Calculated properties

With DFT-r2SCAN, we obtain for BaMg2S3 (barium magnesium sulfide) (Immm) a cell length a of 4.103 angstrom, a lattice constant b of 5.214 angstrom and a unit-cell parameter c of 12.99 angstrom.

In the lab, FeSi (P213) shows a = 4.487 Å (single crystal, powder X-ray diffraction). Calculations on ε-FeSi (P213) with DFT-r2SCAN yield a cell length a of 4.403 angstrom.

Calculations on substitutional Pt on the Pd site (PtPd) (site 1 of 3) in intermetallic Sr2Pd4CuSn3 (P-4m2) (1/16 substitution) with DFT-r2SCAN yield a cell length a of 4.539 angstrom, a unit-cell parameter c of 10.77 angstrom, an average of the 4 shortest interatomic distances from the doping site of 2.655 angstrom and a lattice volume change on a per-atom basis of -0.015 %.

Calculations on Bi substituting for Se (next to 1 Y) in Ba2YInSe5 (P21) (1 in 20) with DFT-r2SCAN yield a cell length a of 4.277 angstrom, a lattice constant b of 13.66 angstrom, a unit-cell parameter c of 9.737 angstrom and a lattice volume change on a per-atom basis of 1.344 %.

With DFT-r2SCAN, we obtain for BaMoSbO6 (P312) a cell length a of 5.373 angstrom, a unit-cell parameter c of 5.632 angstrom, a D_calc of 5.319 g/cm³, an avg. NN distance r_NN of 2.052 angstrom and a minimum atomic pair distance r_min of 1.958 angstrom.

With DFT-r2SCAN, we obtain for TaWSi4 (C2/m) a cell length a of 12.57 angstrom, a lattice constant b of 3.241 angstrom and a unit-cell parameter c of 8.600 angstrom.

With DFT-r2SCAN, we obtain for substitutional La on the Sc site (LaSc) (next to 10 Cu and 8 Ni) in intermetallic Sc2Ni5Cu5 (Pmmm) (1/4 substitution) a cell length a of 3.938 angstrom, a lattice constant b of 4.865 angstrom, a unit-cell parameter c of 8.397 angstrom, an average of the 18 shortest interatomic distances from the doping site of 3.078 angstrom and a lattice volume change on a per-atom basis of 3.123 %.

Calculations on a rhenium atom occupying a tin lattice site (6-fold site) in hexagonal Pt$_2$Sn$_3$ (P6$_3$/mmc, no. 194) (16.7% Re) with DFT-PBEsol yield a cell length a of 4.333 angstrom, a unit-cell parameter c of 12.58 angstrom, an average of the 6 shortest interatomic distances from the doping site of 2.818 angstrom and a lattice volume change on a per-atom basis of -4.204 %.